First-principles data

La5Al3Ti3O18 (space group P-1)
functional: HSE06
calculated smallest direct gap: 4.42 eV
crystal density: 5.96 g/cm3
energy relative to competing phases: 26 meV per atom

AlAgSiS4 (space group I-4)
functional: HSE06
formation energy from the elements: -0.8 eV per atom

antimony telluride (space group P21/m)
functional: r2SCAN+D4
calculated smallest direct gap: 0.62 eV

Mn2SnO6 (space group P-31m)
functional: r2SCAN+rVV10
magnetization M: 0.0 μB/atom

Ga2In3As5 (space group R3m)
functional: r2SCAN+rVV10
crystal density: 5.50 g/cm3
energy relative to competing phases: 30 meV per atom
cohesive energy per atom: 3.28 eV per atom

Sc2IF5 (space group Cmmm)
functional: r²SCAN
calculated band gap: 2.6 eV

TaS2Cl2 (space group C2/m)
functional: r²SCAN
formation energy from the elements: -1.2 eV per atom

WTi5Zr3AlO20 (space group P-1)
functional: r²SCAN
magnetization M: 0.0 μB/atom

CuAg24Ca7F48 (space group Cmm2)
functional: r²SCAN
V/N: 16 Å3/atom

Re2Hf3N (space group P4132)
functional: r²SCAN
V/N: 16 Å3/atom

SnPbLa4NF (space group Pmn21)
functional: r²SCAN
formation energy from the elements: -1.6 eV per atom

Dy5MoB6O18 (space group P-1)
functional: r²SCAN
remark: 4f moments left out; the magnetic order is undecided
magnetization M: 0.1 μB/atom

Zn2PtNi5 (space group P-4m2), neutral Zn vacancy defect
functional: r²SCAN
ΔM_tot per vacancy: 0.93 Bohr magnetons

KTaMoSe4 (space group Pmm2)
functional: r2SCAN+rVV10
formation energy from the elements: -1.0 eV per atom

ZnCd2MgLi4Te4Br4 (space group Pmc21)
functional: r²SCAN
formation energy from the elements: -1.2 eV per atom

NbTaO5 (space group C2)
functional: r²SCAN
crystal density: 6.99 g/cm3
energy relative to competing phases: 3 meV per atom
cohesive energy per atom: 7.07 eV per atom

Ir2Mn3Sb3 (space group Imm2), elements: metals
functional: r²SCAN
formation energy of the most stable exchange antisite pair: 1.49 eV

Ga4BeLiAs5 (space group I-4)
functional: r²SCAN
lightest principal electron mass: 0.14 m0
effective electron mass mn* in the direction of largest mass: 0.14 m0
vertical energy gap from the conduction band edge to the next band up: 2.12 eV
smallest vertical gap to the next band up among states near the conduction band edge: 1.17 eV
absolute CBM offset between spin channels: 0.00 eV
mh* along the lightest direction: 0.31 m0

Rh3Ni2La (21-32) surface (space group P6/mmm), treated as non-magnetic
functional: r²SCAN
work function Φ: 4.0 eV

Os4ReTa2GeB2 (110) surface (space group P4/mbm)
functional: r²SCAN
surface formation energy: 2.6 J/m2

TaPt3 (space group Pmmn), (101) surface
functional: r²SCAN
surface formation energy: 2.4 J/m2

Ga3Ta2Zr3C (110) surface (space group Cmcm)
functional: r²SCAN
work function Φ: 4.4 eV

AlWCo2 (110) surface (space group Fm-3m)
functional: r²SCAN
work function Φ: 5.0 eV

PbCu2O2 (space group C2/c)
functional: PBEsol
calculated band gap: 0.5 eV
measured: band gap = 1.7 eV (powder, optical measurement)